First-principles data

rhombohedral Cr3 Li1 Ni1 S6 (R3, #146) by r2SCAN meta-GGA => cell volume per atom 16.1 Å³ per atom
orthorhombic O3 Rb1 V1 (Pbcm, #57) by r2SCAN+rVV10 => calculated min. direct gap 3.48 eV [experiment: band gap 3.1 eV (powder, 295 K, diffuse reflectance)]
orthorhombic Co1 Ni1 Si2 W2 (Amm2, #38) by r2SCAN meta-GGA => ΔE_f -0.39 eV per atom
monoclinic Br2 Cl4 Re1 V1 (C2, #5) by r2SCAN+U+rVV10 => net spin moment 0.00 Bohr magnetons per atom
ilmenite NaBiO₃ (R3̄, #148) by r2SCAN+rVV10 => bulk modulus B_0 72 GPa
SrI2 (R-3) by HSE06 hybrid DFT => calculated min. direct gap 5.00 eV
inverse perovskite Ti₃InC by DFT (PBEsol) => calculated density 6.07 g cm⁻³, electronic density of states at the Fermi level N(E_F) 0.67 per eV per atom
cubic Ir3 Re1 (Pm3̄m, #221) by DFT (PBE) => net spin moment 0.00 Bohr magnetons per atom